Computed values

| compound | symmetry | system | functional | cell volume per atom [Å³/atom] | expt. |
|---|---|---|---|---|---|
| Sr2TiTaO6 | P4/mmm | - | MACE-MPA-0 (machine-learned potential) | 13 | - |
| orthorhombic KYSn2O6 | Amm2, #38 | under an applied pressure of 2.5 GPa | DFT (LDA) | 12 | - |
| hexagonal TiTaN2 | P-6m2, #187 | - | DFT (LDA) | 10 | - |
| tetragonal ScPb2TaO6 | P4/mmm, #123 | starting symmetry: Pmmm | SevenNet-l3i5 (machine-learned potential) | 14 | - |
| Li2SnCSiO7 | P21/m | - | DFT (PBEsol) | 12 | - |
| BaPtAl | P-6m2 | - | DFT (PBE) | 28 | - |
| rhombohedral LiInPCl | R3m, #160 | - | PBE+D3(BJ) | 22 | - |
| trigonal Pt2NiCuAl5 | P3m1, #156 | +1.5% uniaxial strain parallel to [0001] | DFT (PBEsol) | 16 | - |
| monoclinic Pb2GeSi5 | Cm, #8 | - | DFT (r2SCAN) | 25 | - |
| γ''-NbNi3 | - | - | DFT (r2SCAN) | 12 | volume 12.14 Å³/atom (diffraction) |
| tetragonal BaTi2SnS6 | P4/mmm, #123 | - | PET-OMAD-S (machine-learned potential) | 21 | - |
| TiGe2 | Immm | - | RPBE | 17 | TiGe2 (Fddd): volume 15.97 Å³/atom (diffraction) |